Crystal  Symmetry  Functional  Remark  Result  observed
C10H13BrO4S  P-1  r²SCAN with spin–orbit coupling  -  valence spin splitting 0.00 meV; valence spin splitting coefficient α 0.00 eV Å; conduction spin splitting 0.00 meV; conduction spin splitting coefficient α 0.00 eV Å  -
Cs3Fe2Cl9  P-3m1  r²SCAN+U+rVV10  -  largest spin moment within a sphere 3.98 μB  Cs3Fe2Cl9 (P63/mmc): ordered moment = 4.23 μB (for Fe, at 1.6 K, by neutron diffraction, on a powder)
YMgGe  Pnma  DFT-r2SCAN  -  mean Bader charge (Y) 1.47 e; mean Bader charge (Mg) 1.43 e; mean Bader charge (Ge) -2.91 e  -
SrCo2Al9  I41/amd  DFT-r2SCAN  -  plasma frequency 2.23 eV; rms Fermi velocity 2.67 ×10⁵ m/s; resistivity times mean free path 28.8 ×10⁻¹⁶ Ω m²; lowest plasma frequency 1.68 eV; highest plasma frequency 3.05 eV; resistivity times mean free path along best axis 16.3 ×10⁻¹⁶ Ω m²  -
KPtS2O9  P-1  DFT-r2SCAN  -  electrons per atom (filled shells, K 3p) 6.0; band centre from the Fermi level (filled shells, K 3p) -11.32 eV; electrons per atom (filled shells, Pt 5d) 8.0; band centre from the Fermi level (filled shells, Pt 5d) -3.60 eV; electrons per atom (filled shells, S 3p) 1.3; band centre from the Fermi level (filled shells, S 3p) -6.73 eV  -
Y2IrAuIn4  Amm2  DFT-r2SCAN  -  interband ε2 (0.5 eV) 39; interband ε2 (0.75 eV) 30; interband ε2 (1 eV) 25; interband ε2 (1.25 eV) 27; interband ε2 (1.5 eV) 23; interband ε2 (2 eV) 22  -
Sm2Zn(SO4)2(TeO3)2  P-1  DFT-r2SCAN  -  shear modulus 26.1 GPa; Young's modulus 66.1 GPa; Poisson ratio 0.26; density 5.10 g/cm³; hydrostatic bulk modulus 40.0 GPa; universal anisotropy index 2.5  -
Cs3Ag3Bi2  R-3m  r²SCAN with spin–orbit coupling  -  valence spin splitting 0.00 meV; valence spin splitting coefficient α 0.00 eV Å; conduction spin splitting 0.00 meV; conduction spin splitting coefficient α 0.00 eV Å  -
Ca5SbP2  I4/mcm  r²SCAN+rVV10  -  electrons per atom (filled shells, Sb 5s) 1.8; band centre from the valence band top (filled shells, Sb 5s) -8.97 eV; electrons per atom (filled shells, Sb 5p) 4.9; band centre from the valence band top (filled shells, Sb 5p) -2.10 eV; electrons per atom (filled shells, P 3p) 5.0; band centre from the valence band top (filled shells, P 3p) -2.18 eV  -
Cs2MoO2S2  C2/c  r²SCAN with spin–orbit coupling  -  valence spin splitting 0.00 meV; valence spin splitting coefficient α 0.00 eV Å; conduction spin splitting 0.00 meV; conduction spin splitting coefficient α 0.00 eV Å  -
KTlCaCl4  I4mm  r²SCAN+rVV10  -  distance to the next valence band 0.15 eV  -
Cs3LaNp2Se6  C2/m  r²SCAN+rVV10  -  volume 34.6 Å³ per atom  -
MgAsSe3  R-3  r²SCAN+rVV10 shifted to the HSE06 gap  -  theoretical onset above band gap 0.27 eV; onset of direct absorption at 10 per μm 2.71 eV; direct absorption at 589 nm 0.00 per μm; efficiency of an ideal solar cell 0.5 μm thick by direct absorption 10.7 %  -
Hf2NiCu3Ga2  P3m1  DFT-r2SCAN  -  volume 14.7 Å³ per atom  -
Sc6Ag5Sn  Immm  DFT-r2SCAN  -  nearest neighbours (Sc–Ag) 2.92 Å; nearest neighbours (Sc–Sn) 3.01 Å  -
NiTeO2  R-3m  r²SCAN+U  -  sizes of spin moments (with spin-orbit coupling, Ni) 1.68 μB  -
RuHCl5  C2/c  r²SCAN+rVV10  -  field gradient Vzz (Ru) 4.99 ×10²¹ V/m²; field gradient's asymmetry (Ru) 0.52; quadrupole coupling size (Ru) 55.5 MHz; highest NQR line (Ru) 15.9 MHz; field gradient Vzz (H) 0.58 ×10²¹ V/m²; field gradient's asymmetry (H) 0.19  -
Y2In2AlSn3  Pmmm  DFT-r2SCAN  -  interband ε2 (0.5 eV) 109; interband ε2 (0.75 eV) 62; interband ε2 (1 eV) 44; interband ε2 (1.25 eV) 31; interband ε2 (1.5 eV) 28; interband ε2 (2 eV) 23  -
Mg4Au3As  R-3m  DFT-r2SCAN  metallic, and in good metals electrons carry most of the heat  bulk over shear modulus 3.20; longitudinal sound speed 3.30 km/s; transverse sound speed 1.55 km/s; mean sound speed 1.74 km/s; Debye temperature 198 K; minimum lattice thermal conductivity 0.52 W/(m K)  -
SnTe3O8  Ia-3  DFT-r2SCAN  -  bulk over shear modulus 0.86; longitudinal sound speed 3.78 km/s; transverse sound speed 2.56 km/s; mean sound speed 2.79 km/s; Debye temperature 338 K; minimum lattice thermal conductivity 0.82 W/(m K)  -
SiO2  C2/m  DFT-r2SCAN  -  mean Bader charge (Si) 3.37 e; mean Bader charge (O) -1.68 e  -
La2Pd3GaSn4  P-4m2  DFT-r2SCAN  -  states at the Fermi level per eV per atom of its element (La 5d) 0.58; states at the Fermi level per eV per atom of its element (La 4f) 0.099; states at the Fermi level per eV per atom of its element (Pd 4d) 0.19; states at the Fermi level per eV per atom of its element (Ga 4s) 0.066; states at the Fermi level per eV per atom of its element (Ga 4p) 0.16; states at the Fermi level per eV per atom of its element (Sn 5s) 0.048  -
AgZnF3  R-3  r²SCAN shifted to the HSE06 gap  -  onset of direct absorption at 1 per μm 4.12 eV; theoretical onset above band gap 0.75 eV; onset of direct absorption at 10 per μm 6.39 eV; direct absorption at 589 nm 0.00 per μm; efficiency of an ideal solar cell 0.5 μm thick by direct absorption 0.2 %  -
V5WRu4  P4/mmm  DFT-r2SCAN  -  absorption of a small sphere in water (400 to 700 nm) 7.6 μm²/μm³; absorption of a small sphere in water (700 to 1350 nm) 3.6 μm²/μm³  -